DFT results

rock-salt PbTe [Fm-3m] was studied in DFT (LDA), where its modulus of rigidity (Hill average) equals 29.87 GPa, its Hill-averaged Young's modulus equals 74.52 GPa, its c11 equals 139.1 GPa, its c12 equals 4.21 GPa, its c44 equals 16.07 GPa and its νH equals 0.247. When it is measured, the shear modulus is 22 GPa (cubic, polycrystal, 293 K), the Young's modulus is 56.9 GPa, the C11 is 108 GPa (303.2 K, measured by Houston et al.), the C12 is 4.38 GPa (10 K, measured by Houston et al.), the C44 is 13.43 GPa (single crystal, 303.2 K) and the Poisson's ratio is 0.256 (isotropic average of measured elastic constants). Within PET-OMat-S (machine-learned potential), Al4AsP3S8Se8 [C2] is found to have a modulus of rigidity (Hill average) of 13.71 GPa, a Hill-averaged Young's modulus of 32.75 GPa, a νH of 0.195, a polycrystalline longitudinal sound velocity of 3.434 km s⁻¹, a transverse elastic wave velocity in the polycrystal of 2.114 km s⁻¹ and a Debye temperature from elastic wave velocities of 233.7 K. KBaP [F-43m] was studied in PET-MAD-S 1.6 (machine-learned potential), where its modulus of rigidity (Hill average) equals 12.28 GPa, its Hill-averaged Young's modulus equals 31.86 GPa, its c11 equals 51.00 GPa, its c12 equals 13.81 GPa, its c44 equals 9.24 GPa and its νH equals 0.297. Zr6NiGe2 [P-62m] was studied in SevenNet-l3i5 (machine-learned potential), where its modulus of rigidity (Hill average) equals 36.56 GPa, its Hill-averaged Young's modulus equals 99.80 GPa, its c11 equals 178.7 GPa, its c12 equals 108.0 GPa, its c13 equals 102.8 GPa and its c33 equals 138.6 GPa. MnNi2Sb [P4/mmm] was studied in PET-OMat-S (machine-learned potential), where its modulus of rigidity (Hill average) equals 46.43 GPa, its Hill-averaged Young's modulus equals 118.7 GPa, its c11 equals 136.9 GPa, its c12 equals 31.59 GPa, its c13 equals 85.60 GPa and its c33 equals 164.6 GPa. mu-phase Ta6Ni7 was studied in PET-OMat-S (machine-learned potential), where its modulus of rigidity (Hill average) equals 81.63 GPa, its Hill-averaged Young's modulus equals 216.2 GPa, its c11 equals 313.1 GPa, its c12 equals 154.5 GPa, its c13 equals 139.5 GPa and its c33 equals 350.4 GPa. YAuSi [P6_3/mmc] was studied in PET-OMat-S (machine-learned potential), where its modulus of rigidity (Hill average) equals 46.44 GPa, its Hill-averaged Young's modulus equals 119.5 GPa, its c11 equals 195.2 GPa, its c12 equals 82.93 GPa, its c13 equals 64.06 GPa and its c33 equals 94.07 GPa. Within PET-OMat-S (machine-learned potential), Li3BiO4 [I-42m] is found to have a modulus of rigidity (Hill average) of 29.52 GPa, a Hill-averaged Young's modulus of 75.00 GPa, a c11 of 76.00 GPa, a c12 of 44.90 GPa, a c13 of 43.61 GPa and a c33 of 73.83 GPa. Within SevenNet-l3i5 (machine-learned potential), CoNi2Ge [P4/mmm] is found to have a modulus of rigidity (Hill average) of 73.63 GPa, a Hill-averaged Young's modulus of 196.0 GPa, a c11 of 246.1 GPa, a c12 of 166.8 GPa, a c13 of 163.2 GPa and a c33 of 259.6 GPa. Within PET-OMAD-S (machine-learned potential), Li2HgGeS3Se [Cm] is found to have a modulus of rigidity (Hill average) of 16.16 GPa, a Hill-averaged Young's modulus of 42.72 GPa, a νH of 0.322, a polycrystalline longitudinal sound velocity of 3.721 km s⁻¹, a transverse elastic wave velocity in the polycrystal of 1.907 km s⁻¹ and a Debye temperature from elastic wave velocities of 228.4 K. Within MACE-MPA-0 (machine-learned potential), Zr2TiPd2Si3 [Cmc21] is found to have a modulus of rigidity (Hill average) of 71.36 GPa, a Hill-averaged Young's modulus of 184.0 GPa, a νH of 0.289, a polycrystalline longitudinal sound velocity of 5.985 km s⁻¹, a transverse elastic wave velocity in the polycrystal of 3.258 km s⁻¹ and a Debye temperature from elastic wave velocities of 426.9 K. CaLaSeS [P4mm] was studied in SevenNet-0 (machine-learned potential), where its modulus of rigidity (Hill average) equals 25.64 GPa, its Hill-averaged Young's modulus equals 67.01 GPa, its c11 equals 91.20 GPa, its c12 equals 57.89 GPa, its c13 equals 25.51 GPa and its c33 equals 120.3 GPa. Within EAM (force field), FePtPd3Ni3 [Pmm2] is found to have a modulus of rigidity (Hill average) of 53.49 GPa, a Hill-averaged Young's modulus of 145.2 GPa, a νH of 0.357, a polycrystalline longitudinal sound velocity of 4.494 km s⁻¹, a transverse elastic wave velocity in the polycrystal of 2.117 km s⁻¹ and a Debye temperature from elastic wave velocities of 301.8 K. Ru5CuGa4 [P4/mmm] was studied in PET-OMat-S (machine-learned potential), where its modulus of rigidity (Hill average) equals 80.68 GPa, its Hill-averaged Young's modulus equals 212.8 GPa, its c11 equals 267.1 GPa, its c12 equals 161.3 GPa, its c13 equals 159.2 GPa and its c33 equals 265.9 GPa. Ag2CuAl5 [Cmmm] was studied in EAM (force field), where its modulus of rigidity (Hill average) equals 33.26 GPa, its Hill-averaged Young's modulus equals 90.10 GPa, its νH equals 0.354, its polycrystalline longitudinal sound velocity equals 5.268 km s⁻¹, its transverse elastic wave velocity in the polycrystal equals 2.501 km s⁻¹ and its Debye temperature from elastic wave velocities equals 331.3 K. Within MACE-MPA-0+D3(BJ) (machine-learned potential), Cd2AlIn3Se8 [R-3m] is found to have a modulus of rigidity (Hill average) of 15.88 GPa, a Hill-averaged Young's modulus of 43.61 GPa, a c11 of 88.43 GPa, a c12 of 48.24 GPa, a c13 of 38.21 GPa and a c33 of 90.45 GPa. Within PET-OMat-S (machine-learned potential), SrCdGe2As4 [P1] is found to have a modulus of rigidity (Hill average) of 15.36 GPa, a Hill-averaged Young's modulus of 40.67 GPa, a νH of 0.324, a polycrystalline longitudinal sound velocity of 3.422 km s⁻¹, a transverse elastic wave velocity in the polycrystal of 1.747 km s⁻¹ and a Debye temperature from elastic wave velocities of 195.2 K. Within MACE-MPA-0 (machine-learned potential), Sc4IrCu3 [P4/mmm] is found to have a modulus of rigidity (Hill average) of 47.25 GPa, a Hill-averaged Young's modulus of 121.7 GPa, a c11 of 149.3 GPa, a c12 of 71.47 GPa, a c13 of 67.13 GPa and a c33 of 148.8 GPa. Within PET-MAD-S 1.6 (machine-learned potential), HfZrTiN3 [P2_1/m] is found to have a modulus of rigidity (Hill average) of 138.6 GPa, a Hill-averaged Young's modulus of 344.6 GPa, a maximum phonon frequency at Γ (simulation cell) of 539.1 cm-1, an energy relative to the ordered P2/m structure of -2.899 meV atom⁻¹, a νH of 0.243 and a polycrystalline longitudinal sound velocity of 6.756 km s⁻¹. Within PET-MAD-S 1.6 (machine-learned potential), LiYPo2 [R-3m] is found to have a modulus of rigidity (Hill average) of 16.53 GPa, a Hill-averaged Young's modulus of 42.45 GPa, a c11 of 70.49 GPa, a c12 of 20.94 GPa, a c13 of 17.08 GPa and a c33 of 49.44 GPa. Cd3HgS2Te2 [Pmm2] was studied in DFT-PBEsol, where its modulus of rigidity (Hill average) equals 14.50 GPa, its Hill-averaged Young's modulus equals 39.67 GPa, its νH equals 0.368, its polycrystalline longitudinal sound velocity equals 3.384 km s⁻¹, its transverse elastic wave velocity in the polycrystal equals 1.546 km s⁻¹ and its Debye temperature from elastic wave velocities equals 168.2 K. InBiNb2O8 [I-4] was studied in CHGNet 0.3.0+D3(BJ) (machine-learned potential), where its modulus of rigidity (Hill average) equals 19.05 GPa, its Hill-averaged Young's modulus equals 54.61 GPa, its c11 equals 224.2 GPa, its c12 equals 118.5 GPa, its c13 equals 94.05 GPa and its c33 equals 182.8 GPa. Li3NbO4 [I-42m] was studied in PET-OMat-S (machine-learned potential), where its modulus of rigidity (Hill average) equals 33.72 GPa, its Hill-averaged Young's modulus equals 85.05 GPa, its c11 equals 86.75 GPa, its c12 equals 44.85 GPa, its c13 equals 45.70 GPa and its c33 equals 87.57 GPa. Ta2NbRe4 [C2/m] was studied in MACE-MPA-0 (machine-learned potential), where its modulus of rigidity (Hill average) equals 122.0 GPa, its Hill-averaged Young's modulus equals 325.9 GPa, its νH equals 0.335, its polycrystalline longitudinal sound velocity equals 5.284 km s⁻¹, its transverse elastic wave velocity in the polycrystal equals 2.630 km s⁻¹ and its Debye temperature from elastic wave velocities equals 347.8 K. indium selenobromide [P6_3mc] was studied in vdW-DF3-opt2 (remark: doubtful: the cell is unstable against strain in DFT), where its modulus of rigidity (Hill average) equals 9.87 GPa, its Hill-averaged Young's modulus equals 26.19 GPa, its c11 equals 58.53 GPa, its c12 equals 35.18 GPa, its c13 equals 11.04 GPa and its c33 equals 26.09 GPa. Within MACE-MPA-0 (machine-learned potential), CsTlCd2Sb2 [P-3m1] is found to have a modulus of rigidity (Hill average) of 8.87 GPa, a Hill-averaged Young's modulus of 23.13 GPa, a c11 of 33.72 GPa, a c12 of 14.89 GPa, a c13 of 14.74 GPa and a c33 of 23.37 GPa. zinc zirconate [Pnma] was studied in DFT-PBEsol, where its modulus of rigidity (Hill average) equals 79.55 GPa, its Hill-averaged Young's modulus equals 208.8 GPa, its νH equals 0.312, its polycrystalline longitudinal sound velocity equals 6.978 km s⁻¹ and its transverse elastic wave velocity in the polycrystal equals 3.644 km s⁻¹. Within PET-MAD-S 1.6 (machine-learned potential), NaHgSe [C2/m] is found to have a modulus of rigidity (Hill average) of 6.55 GPa, a Hill-averaged Young's modulus of 17.12 GPa, a νH of 0.307, a polycrystalline longitudinal sound velocity of 2.011 km s⁻¹, a transverse elastic wave velocity in the polycrystal of 1.062 km s⁻¹ and a Debye temperature from elastic wave velocities of 115.3 K. CoNi2 [P-3m1] was studied in EAM (force field), where its modulus of rigidity (Hill average) equals 77.98 GPa, its Hill-averaged Young's modulus equals 204.3 GPa, its c11 equals 311.0 GPa, its c12 equals 126.7 GPa, its c13 equals 101.9 GPa and its c33 equals 332.6 GPa. Within MACE-MPA-0 (machine-learned potential), Zr8CuNiGa2 [P422] (remark: doubtful: the cell is unstable against strain in DFT) is found to have a modulus of rigidity (Hill average) of 30.57 GPa, a Hill-averaged Young's modulus of 83.37 GPa, a c11 of 142.0 GPa, a c12 of 99.43 GPa, a c13 of 75.39 GPa and a c33 of 135.6 GPa. Within MACE-MPA-0 (machine-learned potential), SmNiRuGe2 [I-4m2] is found to have a modulus of rigidity (Hill average) of 50.61 GPa, a Hill-averaged Young's modulus of 130.6 GPa, a c11 of 162.0 GPa, a c12 of 61.27 GPa, a c13 of 84.65 GPa and a c33 of 150.3 GPa. Within MACE-MPA-0 (machine-learned potential), EuPdRuGe2 [I-4m2] is found to have a modulus of rigidity (Hill average) of 40.21 GPa, a Hill-averaged Young's modulus of 104.6 GPa, a c11 of 129.1 GPa, a c12 of 64.47 GPa, a c13 of 70.61 GPa and a c33 of 118.3 GPa.